Computed values

C20H28S4 (space group P-1)
functional: LDA
remark: doubtful: it includes the strain energy of another functional's geometry
energy of formation: -0.10 eV per atom

Zn4S2SeTe (space group Aem2)
functional: PET-OMAD-S (machine-learned potential)
energy of formation: -0.65 eV per atom

Al7N2P2Sb3 (space group R3m)
functional: r2SCAN
energy of formation: -0.29 eV per atom

RaSnCl6 (space group R-3)
functional: PBEsol
energy of formation: -1.58 eV per atom

C2ZnN2Se2 (space group P21/c)
functional: rVV10
energy of formation: 0.21 eV per atom

Pd4Al (space group I4/m)
functional: LDA
remark: doubtful: it includes the strain energy of another functional's geometry
energy of formation: -0.51 eV per atom

HgPb4S5 (space group R-3m)
functional: r2SCAN
energy of formation: -0.54 eV per atom

Ba3Lu2O6 (space group I4/mmm)
functional: r2SCAN
energy of formation: -3.31 eV per atom

Cu5Co7 (space group P3m1)
functional: MACE-MPA-0 (machine-learned potential)
energy of formation: 0.09 eV per atom

Pd2In3 (space group P6_3/mmc)
functional: rev-vdW-DF2
energy of formation: -0.34 eV per atom
experiment: Pd2In3 (P-3m1): formation enthalpy = -285 kJ/mol (300 K, high-temperature direct drop calorimetry)

Co2Pd2SbAs (space group P4mm)
functional: r2SCAN
energy of formation: -0.20 eV per atom

TaMoS2Te2 (space group P3m1)
functional: r2SCAN-L
remark: doubtful: it includes the strain energy of another functional's geometry
energy of formation: -0.58 eV per atom

TiSTe (space group Aem2)
functional: r2SCAN+rVV10
energy of formation: -1.21 eV per atom

MgLa3N (space group Pmmm)
functional: optB86b-vdW
energy of formation: -0.64 eV per atom

TiNiSi3 (space group Cmmm)
functional: PBEsol
energy of formation: -0.50 eV per atom

AgNaTa2O6 (space group Amm2)
functional: r2SCAN+rVV10
energy of formation: -2.61 eV per atom

Na2Ga2GeSn (space group P-6m2)
functional: r2SCAN
energy of formation: -0.08 eV per atom

MgLa2CoC (space group P4/mmm)
functional: MACE-MPA-0 (machine-learned potential)
energy of formation: -0.15 eV per atom

Mg2CdSnO4 (space group Imm2)
functional: SevenNet-0 (machine-learned potential)
energy of formation: -1.66 eV per atom

Co4Au5In (space group P4/mmm)
functional: HSE06
remark: doubtful: it relaxed to a cell whose proportions differ from the given one's by over 8%
energy of formation: -0.08 eV per atom

AgCu7 (space group P-6m2)
functional: r2SCAN
energy of formation: 0.29 eV per atom

Mg3Nb2S8 (space group C2/m)
functional: SevenNet-l3i5 (machine-learned potential)
energy of formation: -0.99 eV per atom

Cu2InBO4 (space group I-4)
functional: r2SCAN
energy of formation: -1.38 eV per atom

K3SbBr6 (space group Fm-3m)
functional: PET-OMat-S (machine-learned potential)
energy of formation: -1.38 eV per atom

Sc4YN5 (space group I4/m)
functional: r2SCAN
energy of formation: -2.13 eV per atom

LaCrO3 (space group R-3c)
functional: LDA
remark: doubtful: it includes the strain energy of another functional's geometry
energy of formation: -3.09 eV per atom
experiment: LaCrO3 (Pnma): formation enthalpy = -1536 kJ/mol (298.15 K, from solid-state cell emf measured at 875-1175 K)

Mn5V3 (space group Cmmm)
functional: AM05
remark: doubtful: it includes the strain energy of another functional's geometry
energy of formation: 0.14 eV per atom

TaV3Cu2 (space group P-1)
functional: PET-OMAD-S (machine-learned potential)
energy of formation: 0.07 eV per atom

Mg2CuAlSe4 (space group I-42m)
functional: vdW-DF
energy of formation: -1.04 eV per atom

Ti3MoRh2 (space group P-3m1)
functional: PBEsol
energy of formation: -0.65 eV per atom

CuInGe2O6 (space group R3)
functional: HSE06
remark: doubtful: it includes the strain energy of another functional's geometry
energy of formation: -1.49 eV per atom

Co4Pd5Ni (space group P2/m)
functional: BEEF-vdW
remark: doubtful: it includes the strain energy of another functional's geometry
energy of formation: 0.11 eV per atom